First-principles data

## Co7Cu3 (Amm2), under uniaxial strain of +1% in the [010] direction
MEAM (force field) results
E_strain: 0.740 meV atom⁻¹
applied uniaxial stress (σ > 0 for tension): 2.051 GPa

## TaWNb (Amm2)
MACE-MPA-0 (machine-learned potential) results
remark: without LO-TO splitting
highest Γ-point phonon frequency: 221 cm⁻¹

## Y4GaAlAs6 (P3m1)
DFT (PBEsol) results
mass density: 4.260 g cm⁻³
mean nearest-neighbor separation: 2.625 Å
lattice parameter a: 4.314 Å
lattice parameter c: 21.81 Å
average distance from the Y site to its 4 nearest neighbors: 2.731 Å

## TaGeSi (Fdd2)
PET-MAD-S 1.6 (machine-learned potential) results
E_form: -0.3 eV/atom

## ZrVN2 (P-3m1), -4.5% biaxial (0001) strain at constant perpendicular cell length
SevenNet-l3i5 (machine-learned potential) results
remark: without LO-TO splitting
highest Γ-point phonon frequency: 579 cm⁻¹

## Cd2PI, sheet
DFT (PBE) results
hole effective mass (harmonic mean over directions): 0.129 m0

## BaSrTi2O6 (R3m), -2% biaxial strain parallel to (0001)
rigid-ion Morse (force field) results
remark: doubtful
atomic volume: 12 Å³/atom

## PdNi6Cu2Sn3 (P-3m1), -4.5% biaxial strain parallel to (0001)
r2SCAN+rVV10 results
atomic volume: 12 Å³/atom

## Mg2ZnO3 (P-3m1), uniaxial ε_[0001] = -3.6%, ε⊥ = 0
RPBE+D4 results
lowest optical-branch frequency at the BZ center (negative for an imaginary mode): 153.9 cm⁻¹
one-third of the trace of the high-frequency dielectric tensor: 3.692
n_avg (long-wavelength limit, mean over directions): 1.921
signed birefringence (nε − nω): -0.036

## WMoS2Se2 (P3m1)
PBE0@PBE results
theoretical band gap: 1.8 eV
measured: WMoS2Se2 (alloy, P63/mmc): optical gap = 1.74 eV (nanostructure, UV-Vis absorbance)

## KNbO3 (R-3)
HSE06+D3(BJ) results
theoretical band gap: 5.5 eV

## SrYCo4O7 (C2)
r2SCAN meta-GGA results
largest local spin magnetic moment μ_spin: 2.670 μ_B

## Ga3Al3Sb3Bi2As (Cm), at a pressure of 4.5 GPa
DFT-LDA results
atomic volume: 26 Å³/atom

## WMoGe2Si2 (P4mm), -0.5% uniaxial strain along [110]
PET-OMat-S (machine-learned potential) results
E_strain: 0.434 meV atom⁻¹
applied uniaxial stress (σ > 0 for tension): -1.911 GPa

## Ir2Co3Ni (C2/m), under uniaxial strain of -1.2% in the [001] direction
DFT (PBEsol) results
density of states within about 0.2 eV of the Fermi energy: 1.325 states/eV per atom
spin polarization ratio near the Fermi energy: -13.42 %
largest local spin magnetic moment μ_spin: 1.515 μ_B
E_strain: 2.001 meV atom⁻¹
applied uniaxial stress (σ > 0 for tension): -4.550 GPa

## AlP3N4 (Pmm2)
PBE+D3(BJ) results
mass density: 3.227 g cm⁻³
mean nearest-neighbor separation: 1.724 Å
lattice parameter a: 3.470 Å
b lattice parameter: 5.703 Å
lattice parameter c: 4.575 Å
average distance from the P site to its 3 nearest neighbors: 1.774 Å